DFT results

DFT (r2SCAN) gives VTi3Zr2O2 (Imm2) (uniaxial strain ε = -1.2% along [010]) (remark: without LO-TO splitting) a highest Γ-point phonon frequency of 536 cm-1.

PET-OMat-S (machine-learned potential) predicts that Ca2Sr2Sb2S (I4/mmm) (lattice parameters set to Sr2Ca2Bi2S values) (remark: without LO-TO splitting) has a highest Γ-point phonon frequency of 374 cm-1.

DFT (LDA) gives CuBiO2 (P6_3/mmc) (remark: without LO-TO splitting) a highest Γ-point phonon frequency of 719 cm-1.

PET-OMat-S (machine-learned potential) gives SrBaSi (P42/mmc) (remark: without LO-TO splitting) a highest Γ-point phonon frequency of 205 cm-1.

PET-OMat-S (machine-learned potential) predicts that Na2K4PSb (P-6m2) (remark: without LO-TO splitting) has a highest Γ-point phonon frequency of 169 cm-1.

SevenNet-l3i5 (machine-learned potential) gives La2TmO4I (P4/mmm) (remark: without LO-TO splitting) a highest Γ-point phonon frequency of 530 cm-1.

hybrid DFT (HSE06) predicts that B2 CoSi (uniaxial strain ε = +1% along [001]) (remark: without LO-TO splitting) has a highest Γ-point phonon frequency of 277 cm-1. When unstrained CoSi (B20 cubic, P213) is measured, the highest zone-centre phonon is 423.4 cm⁻¹ (single crystal, 40 K, inelastic neutron scattering).

DFT (r2SCAN) gives GaIn2YN4 (Pm) (remark: without LO-TO splitting) a highest Γ-point phonon frequency of 644 cm-1.

DFT (PBEsol) predicts that LaBaNO (R3m) ((10-10) biaxial strain, ε_∥ = +1.5%, ε_⊥ = 0) (remark: without LO-TO splitting) has a highest Γ-point phonon frequency of 431 cm-1.

DFT (LDA) gives CuC2N3 (Cmcm) (+1% equibiaxial strain in (010)) (remark: doubtful: it relaxed to a cell whose proportions differ from the given one's by over 8%; without LO-TO splitting) a highest Γ-point phonon frequency of 2405 cm-1. Experimentally, unstrained CuC2N3 (Cmcm) has a highest zone-centre phonon of 2294 cm⁻¹ (powder, Raman and infrared spectroscopy).

SevenNet-0 (machine-learned potential) predicts that HfTa2Al4 (I4/mmm) (remark: without LO-TO splitting) has a highest Γ-point phonon frequency of 373 cm-1.

PET-OMat-S (machine-learned potential) predicts that K5PS (P4/mmm) (remark: without LO-TO splitting) has a highest Γ-point phonon frequency of 173 cm-1.

DFT (r2SCAN) predicts that Fe6SiGe2 (P-62m) (remark: without LO-TO splitting) has a highest Γ-point phonon frequency of 444 cm-1.

DFT (PBEsol) predicts that PdBaO3 (P6_3mc) (remark: without LO-TO splitting) has a highest Γ-point phonon frequency of 600 cm-1.

DFT (LDA) predicts that TiZnCu2S2Se2 (Fmm2) (remark: without LO-TO splitting) has a highest Γ-point phonon frequency of 422 cm-1.

DFT (PBEsol) gives HgO (P3_221) (remark: without LO-TO splitting) a highest Γ-point phonon frequency of 582 cm-1.

hybrid DFT (HSE06) gives thortveitite-type Sc2Ge2O7 (C2/m) (+1.5% biaxial strain in the (100) plane) (remark: without LO-TO splitting) a highest Γ-point phonon frequency of 1030 cm-1.

DFT (PBEsol) gives Al7P3As3Sb (R3m) (remark: without LO-TO splitting) a highest Γ-point phonon frequency of 453 cm-1.

PET-OMAD-S (machine-learned potential) gives Zr2As (I4/mmm) (uniaxial strain ε = -2% along [001]) (remark: without LO-TO splitting) a highest Γ-point phonon frequency of 277 cm-1.

hybrid DFT (HSE06) predicts that Al2NbTi3 (P-3m1) (remark: without LO-TO splitting) has a highest Γ-point phonon frequency of 357 cm-1.

hybrid DFT (HSE06) gives zinc-blende CoN (3 GPa) (remark: without LO-TO splitting) a highest Γ-point phonon frequency of 684 cm-1.

DFT (PBEsol) gives Ni2Ag2CaSrSi4 (C222) (remark: without LO-TO splitting) a highest Γ-point phonon frequency of 369 cm-1.

DFT (PBEsol) predicts that ZnPtF6 (R-3) (remark: without LO-TO splitting) has a highest Γ-point phonon frequency of 608 cm-1.

SevenNet-l3i5+D3(BJ) (machine-learned potential) gives MgHg3SSe2Te (Cm) (+2.4% biaxial strain in the (100) plane) (remark: without LO-TO splitting) a highest Γ-point phonon frequency of 296 cm-1.